First-principles data

Task: estimate the mBJ result for KHCl$_{2}$ [I4/mcm, No. 140] (remark: doubtful).
Answer: direction-averaged hole mass m$_{h}$ (harmonic mean) 1.871 m0

Task: estimate the HSE06 result for CuInSe2 [R-3m].
Answer: atomic volume 20.4 A^3/atom
Experimentally, CuInSe2 (I-42d) has a volume of 24.26 Å³/atom (diffraction).